DFT results

Within r²SCAN, Cs (Im-3m) (-0.8% uniaxial strain along [001]) is found to have a ρ_calc of 1.802 g/cm^3. As measured, unstrained Cs (bcc, Im-3m) has a density of 1.9 g/cm³ (293 K). Within BLYP, perovskite CdCsF₃ is found to have an average volume per atom of 19.6 Å³ per atom. Within SevenNet-l3i5 (machine-learned potential), IrLaCsO₄ (I4mm, no. 107) is found to have a lowest zone-centre optic mode frequency (negative when imaginary) of 41.31 cm^-1. Within GGA-PBEsol, Nb₂PbBa₃O₉ (P6₃/mmc, no. 194) (+0.5% isotropic strain within the (0001) plane) is found to have an out-of-plane strain normal to (0001) of -0.336 %. Within GGA-PBEsol, rock-salt PbSe ((111) plane strained biaxially by +2%, remaining dimensions unchanged) is found to have a lowest zone-centre optic mode frequency (negative when imaginary) of 29.91 cm^-1. Within PBE+D3, Cu (Im-3m, no. 229) is found to have an average volume per atom of 11.3 Å³ per atom. Experiment gives Cu (Fm-3m) a volume of 11.81 Å³/atom (diffraction). Within optB88-vdW, Ca₂N (R-3m, no. 166) is found to have a formation enthalpy of -0.97 eV atom⁻¹. Within PET-OMat-S (machine-learned potential), Sb4TeSe (P-3m1) (+2.25% uniaxial strain along [0001]) is found to have an E_strain of 1.623 meV atom⁻¹ and a stress along the uniaxial loading direction (positive for tension) of 0.778 GPa. Within GGA-PBE, CaPd2As2 (I4/mmm) (remark: without LO-TO splitting) is found to have a highest-frequency Γ mode without LO–TO splitting of 230 cm^-1. Within GGA-PBEsol, Cu₂GeTe₃ (Imm2, no. 44) (-2% isotropic strain within the (100) plane) is found to have a computed E_gap of 0.00 eV. Within r²SCAN, Ti₂N₂O (Cmc2₁, no. 36) (remark: doubtful) is found to have a harmonic mean of the directional hole effective masses of 2.034 m₀. A nanosheet of ScBiSnSe₄ was studied in LDA (remark: doubtful), where its electron affinity χ equals 5.28 eV. rhombohedral TiBaO₃ (R3m, no. 160) was studied in SevenNet-0 (machine-learned potential), where its relative energy vs. the Pm-3m polymorph equals -12.91 meV atom⁻¹. Within GGA-PBEsol, anticotunnite Na₂S is found to have a ρ_calc of 2.051 g/cm^3, a mean NN distance of 2.773 angstrom, an a-axis length of 7.081 angstrom, a unit-cell edge length b of 4.281 angstrom, a length of lattice vector c of 8.338 angstrom and a mean radius of the first coordination shell around the sodium site of 2.821 angstrom. Measurements on Na2S (Fm-3m) find a density of 1.856 g/cm³ (293 K). Within LDA, NiCoGeSi (Pm, no. 6) is found to have an a-axis length of 5.194 angstrom, a unit-cell edge length b of 3.204 angstrom, a length of lattice vector c of 11.53 angstrom, a ρ_calc of 7.558 g/cm^3, a mean NN distance of 2.266 angstrom and a ∠(a, c) of the conventional cell of 90.18 degrees. Within GGA-PBE, ordered W₀.₅Mo₀.₅ (Cmmm, no. 65) (+1% isotropic strain within the (001) plane) is found to have an a-axis length of 3.204 angstrom, a unit-cell edge length b of 4.537 angstrom, a length of lattice vector c of 13.33 angstrom, a ρ_calc of 14.38 g/cm^3, a mean NN distance of 2.735 angstrom and a shortest center-to-vertex distance in the Mo coordination polyhedron of 2.728 angstrom. Within GGA-PBEsol, VFeAs₂ (P-3m1, no. 164) is found to have a magnetic moment of 0.30 Bohr magnetons per atom. NiRuNb₂Si₂ (R-3m, no. 166) was studied in TPSS (remark: doubtful), where its N(E) within ~0.2 eV of EF equals 0.310 states/eV per atom. ordered InP₀.₂As₀.₄Sb₀.₄ (Cm, no. 8) (-3.6% isotropic strain within the (010) plane) was studied in GGA-PBEsol, where its a-axis length equals 14.06 angstrom, its unit-cell edge length b equals 4.532 angstrom, its length of lattice vector c equals 10.37 angstrom, its ρ_calc equals 5.769 g/cm^3, its mean NN distance equals 2.599 angstrom and its shortest center-to-vertex distance in the As coordination polyhedron equals 2.584 angstrom. SnSi2O6 (C2) was studied in HSE06@PBE, where its computed minimum vertical band gap equals 5.273 eV. In₃Ag₆Au₅ (P3m1, no. 156) was studied in GGA-PBEsol, where its N(E) within ~0.4 eV of EF equals 0.269 states/eV per atom. Al₂InNAs₂ (Imm2, no. 44) was studied in GGA-PBE (remark: doubtful), where its N(E) within ~0.2 eV of EF equals 0.047 states/eV per atom. AuCoSi₂ (Pmn2₁, no. 31) (-2.4% [100] uniaxial strain) was studied in GGA-PBE, where its average volume per atom equals 14.2 Å³ per atom. WS3 (Pm-3m) was studied in LDA (remark: doubtful: it includes the strain energy of another functional's geometry), where its relative energy vs. the P4/ncc polymorph equals 314.6 meV atom⁻¹.